DFT results

According to DFT (PBEsol), Hf6N2O (P-31m, no. 162) (cell parameters taken from Ti6N2O) has a DOS within ~0.2 eV of EF of 0.644 states/eV per atom. According to DFT-LDA, Zn2GaAl (C2/m) (at 16 GPa) has a DOS within ~0.2 eV of EF of 0.267 states/eV per atom and a mean magnitude of the group velocity on the Fermi surface of 14.15 10⁵ m/s. According to r2SCAN meta-GGA, GaMg2Si (Amm2, no. 38) has a DOS within ~0.2 eV of EF of 0.166 states/eV per atom, a mean magnitude of the group velocity on the Fermi surface of 9.800 10⁵ m/s, a free-carrier plasma energy averaged over all directions of 4.825 eV and an orientation-averaged ρλ product of 22.81 10⁻¹⁶ Ω m². According to vdW-DF2, Nb4Pt (Fmmm, no. 69) (cell parameters taken from Nb4Ni) has a DOS within ~0.2 eV of EF of 1.125 states/eV per atom. At the r²SCAN+SOC level, Bi2CsIn5 (P3m1, no. 156) (cell parameters taken from CsNa5Bi2) shows a DOS within ~0.2 eV of EF of 0.603 states/eV per atom. At the HSE06 hybrid DFT level, Ge4Ni2TaTi (P4mm, no. 99) (pressure: 10 GPa) shows a DOS within ~0.2 eV of EF of 0.229 states/eV per atom, a spin polarization ratio near the Fermi energy of -14.14 % and a largest on-site spin moment of 0.611 Bohr magnetons. According to HSE06 hybrid DFT, ordered CaGe0.5Si0.5 (Amm2, no. 38) has a DOS within ~0.2 eV of EF of 0.311 states/eV per atom and a mean magnitude of the group velocity on the Fermi surface of 3.984 10⁵ m/s. According to DFT (PBEsol), CaCoLaNi (Amm2, no. 38) has a DOS within ~0.2 eV of EF of 0.619 states/eV per atom and a mean magnitude of the group velocity on the Fermi surface of 2.014 10⁵ m/s. At the r²SCAN+D3(BJ)-ATM level, 2H-TaSe2 (P63/mmc) (+3.38% shear strain between [1-100] and [0001]) shows a DOS within ~0.2 eV of EF of 0.783 states/eV per atom, an elastic strain energy of 0.624 meV atom⁻¹ and a shear stress of 0.249 GPa. According to DFT-LDA, Mg3NTl (Pm-3m, no. 221) has a DOS within ~0.2 eV of EF of 0.284 states/eV per atom. At the optB86b-vdW level, Hf2InMo (P4/mmm, no. 123) shows a DOS within ~0.2 eV of EF of 0.571 states/eV per atom and a mean magnitude of the group velocity on the Fermi surface of 4.216 10⁵ m/s. At the WC level, IrPt2W3 (P4/mmm, no. 123) (remark: doubtful: the average over energy may be far from the value at the Fermi level itself, and can even change the other way) shows a DOS within ~0.2 eV of EF of 0.692 states/eV per atom. According to r2SCAN meta-GGA, Rh4RuTi5 (P4/mmm, no. 123) has a DOS within ~0.2 eV of EF of 1.096 states/eV per atom. At the SCAN level, TaMo4 (R-3m) shows a DOS within ~0.2 eV of EF of 0.451 states/eV per atom. At the DFT-LDA level, AlCu6Zn (P-6m2, no. 187) shows a DOS within ~0.2 eV of EF of 0.319 states/eV per atom. According to HSE06 hybrid DFT, SiZn3 (Pmm2, no. 25) (cell parameters taken from Cu3Si) has a DOS within ~0.2 eV of EF of 0.263 states/eV per atom and a mean magnitude of the group velocity on the Fermi surface of 11.55 10⁵ m/s. At the r2SCAN meta-GGA level, N3Y2Zr (P-3m1, no. 164) (pressure: 12 GPa) shows a DOS within ~0.2 eV of EF of 0.174 states/eV per atom. At the DFT-LDA level, SiTi (P4/mmm, no. 123) (cell parameters taken from TiAl) shows a DOS within ~0.2 eV of EF of 0.540 states/eV per atom. According to r2SCAN meta-GGA, Ge2PbSi (C2/m, no. 12) (under uniaxial strain of +1% in the [010] direction) has a DOS within ~0.2 eV of EF of 0.052 states/eV per atom, an elastic strain energy of 0.750 meV atom⁻¹ and a uniaxial tensile stress (negative in compression) of 0.886 GPa. At the PBEsol+D3 level, trigonal BaSi2 (under biaxial strain of -0.75% in the (0001) plane) shows a DOS within ~0.2 eV of EF of 0.350 states/eV per atom, a mean magnitude of the group velocity on the Fermi surface of 6.073 10⁵ m/s, an elastic strain energy of 1.090 meV atom⁻¹ and an average in-plane stress (σxx + σyy)/2 (tensile > 0) of -1.055 GPa. At the LAK level, FeGe2 (I4/mcm, no. 140) (under biaxial strain of +2.4% in the (110) plane) shows a DOS within ~0.2 eV of EF of 0.324 states/eV per atom, a spin polarization ratio near the Fermi energy of 17.83 % and a largest on-site spin moment of 2.402 Bohr magnetons. When unstrained FeGe2 (tetragonal Al2Cu type, I4/mcm) is measured, the ordered moment is 1.2 μB (for Fe). According to DFT-LDA, AuCuGe2Sr (I-4m2, no. 119) (under biaxial strain of +1.5% in the (001) plane) has a DOS within ~0.2 eV of EF of 0.308 states/eV per atom, an elastic strain energy of 3.056 meV atom⁻¹ and an average in-plane stress (σxx + σyy)/2 (tensile > 0) of 1.894 GPa. According to DFT-LDA, AgBa2CuP2 (P-6m2, no. 187) has a DOS within ~0.2 eV of EF of 0.110 states/eV per atom. According to HSE06 hybrid DFT, Al2GaN2P (P3m1, no. 156) has a DOS within ~0.2 eV of EF of 0.038 states/eV per atom. According to DFT-LDA, BaCuGaPd (R3m, no. 160) has a DOS within ~0.2 eV of EF of 0.622 states/eV per atom and a mean magnitude of the group velocity on the Fermi surface of 4.887 10⁵ m/s. At the DFT-LDA level, AuCdNi2 (P4/mmm, no. 123) (under uniaxial strain of -0.5% in the [100] direction) shows a DOS within ~0.2 eV of EF of 0.771 states/eV per atom, a mean magnitude of the group velocity on the Fermi surface of 3.395 10⁵ m/s, an elastic strain energy of 0.127 meV atom⁻¹ and a uniaxial tensile stress (negative in compression) of -0.268 GPa. According to MS0, Al3RhTi2 (P3m1, no. 156) has a DOS within ~0.2 eV of EF of 0.516 states/eV per atom. According to WC, GaLiY (P63/mmc, no. 194) (pressure: 4 GPa) has a DOS within ~0.2 eV of EF of 1.048 states/eV per atom. At the r2SCAN meta-GGA level, Fe2Ni2Tl (R-3m, no. 166) shows a DOS within ~0.2 eV of EF of 0.837 states/eV per atom, a spin polarization ratio near the Fermi energy of -63.90 % and a largest on-site spin moment of 3.079 Bohr magnetons. According to BLYP, Cd2SiSnSr (I4mm, no. 107) (remark: doubtful) has a DOS within ~0.2 eV of EF of 0.353 states/eV per atom. According to r²SCAN+rVV10, GaInPSb (R3m, no. 160) (under uniaxial strain of +1.2% in the [0001] direction) has a DOS within ~0.2 eV of EF of 0.059 states/eV per atom, an elastic strain energy of 1.338 meV atom⁻¹ and a uniaxial tensile stress (negative in compression) of 1.283 GPa. According to SCAN+rVV10, ordered PbGe0.5Si3.5 (R3m, no. 160) (cell parameters taken from Sn2GeSi7) has a DOS within ~0.2 eV of EF of 0.093 states/eV per atom.